Simulation summary

Within DFT-PBEsol, HfSi2CGe2 in P3m1 is found to have a mean atomic volume of 16.1 Å³/atom. Within SevenNet-l3i5 (machine-learned potential), PdLaKO3 in C2/m, monoclinic is found to have a mean atomic volume of 16.6 Å³/atom. In experiments on it, the volume is 15.97 Å³/atom (294 K, diffraction). Within DFT-PBE, bcc strontium is found to have a mean atomic volume of 53.8 Å³/atom. In the lab, Sr (Fm-3m) shows a volume of 56.32 Å³/atom (diffraction). Within MACE-MPA-0 (machine-learned potential), Pb2SeTe in R-3m is found to have a mean atomic volume of 32.8 Å³/atom. NiPdPt2Si4 in Pm, monoclinic was studied in DFT-PBE, where its mean atomic volume equals 14.5 Å³/atom. Si3C5 in P-43m, cubic was studied in LAK, where its mean atomic volume equals 9.2 Å³/atom. Pb4SnS5 in I4/mmm was studied in SevenNet-0 (machine-learned potential), where its mean atomic volume equals 26.7 Å³/atom. FeCoMnNi in Pmmm was studied in MACE-MPA-0 (machine-learned potential), where its mean atomic volume equals 11.5 Å³/atom. PbGeCSe in R3m, rhombohedral was studied in DFT (LDA), where its mean atomic volume equals 19.4 Å³/atom. Within MACE-MPA-0 (machine-learned potential), HfCrCN in R3m is found to have a mean atomic volume of 10.0 Å³/atom. Within BLYP+D3, MgGeSb2 in Pna21 is found to have a mean atomic volume of 32.4 Å³/atom. HgCd2Mg2S5 in R3m, rhombohedral was studied in PET-MAD-S 1.6 (machine-learned potential), where its mean atomic volume equals 24.4 Å³/atom. SnGe7Si4 in P3m1, trigonal (biaxial ε_∥ = +1%, (0001) plane) was studied in DFT-PBEsol, where its mean atomic volume equals 23.2 Å³/atom. Within DFT (r2SCAN), Au (gold) (pressure: 8 GPa) is found to have a mean atomic volume of 17.0 Å³/atom. Experimentally, Au (Fm-3m) at ambient pressure has a volume of 16.96 Å³/atom (diffraction). Al3Zr10Sb3 in P-62m, hexagonal (biaxial ε_∥ = -1.2%, (0001) plane) was studied in DFT-PBE, where its mean atomic volume equals 21.4 Å³/atom. Ga7InSe8 in P3m1, trigonal (biaxial ε_∥ = -4.5%, (0001) plane) was studied in MACE-MPA-0+D3(BJ) (machine-learned potential), where its mean atomic volume equals 23.6 Å³/atom.